DFT results

At the r2SCAN+rVV10 level, Zn2Ga [I4/mmm] shows a volume of 15.7 Å³/atom.
According to r2SCAN, Ca2Fe7O11 [C2/m] has a lowest optical vibration at Γ of 75 cm⁻¹.
At the r2SCAN+U level, Ca24BiCo5O36 [P-3] shows an energy of formation of -2.68 eV/atom.
At the LDA level, Heusler ScPd2Al shows a net moment of 0.00 μB/atom.
According to the study of adsorption in HSE06 (starting from r2SCAN's structures), the (011) surface plane of Pd4GeAs3 [Pm] (remark: on one of two sides that nearly tie) has an adsorption energy of CO by HSE06 of -0.36 eV and an adsorption energy of H less that of CO by HSE06 of 0.29 eV.
At the r2SCAN+rVV10 level, ordered Mg0.8Zn0.2Se [R3m] shows an energy of formation of -1.31 eV/atom.
At the PBEsol level, BiInTe2 [R3m] shows a bulk modulus of 32 GPa.
At the HSE06 level, HfSnO4 [Cmmm] shows a calculated least direct gap of 4.12 eV.
At the r2SCANh level, Bi16Mg7PtO48 [Fmmm] shows a net moment of 0.00 μB/atom.
At the HSE06 level, Pb3(PO4)2 [C2/c] shows a volume of 15.6 Å³/atom. In the lab, Pb3(PO4)2 (C2/c) shows a volume of 13.93 Å³/atom (diffraction).
At the r2SCAN+rVV10 level, Rb2KGdI6 [C2] (remark: the magnetic order is undecided) shows a net moment of 0.70 μB/atom.
At the r2SCAN level, the (001) surface plane of HfMoN [P4/nmm] (remark: on (001), O next to Hf, H to Hf and N) shows a barrier to splitting adsorbed H2O in r2SCAN of 0.34 eV and a transition-state energy for splitting H2O in r2SCAN of -0.36 eV.